Formula & Symmetry & Case & Theory & V/N [A^3/atom] & observed \\
\hline
Cs2SnI6 & Fm-3m & -1% biaxial strain in the (110) plane & GGA-PBE & 47.9 & unstrained Cs2SnI6 (Fm-3m): volume 43.67 Å³/atom (293 K, diffraction) \\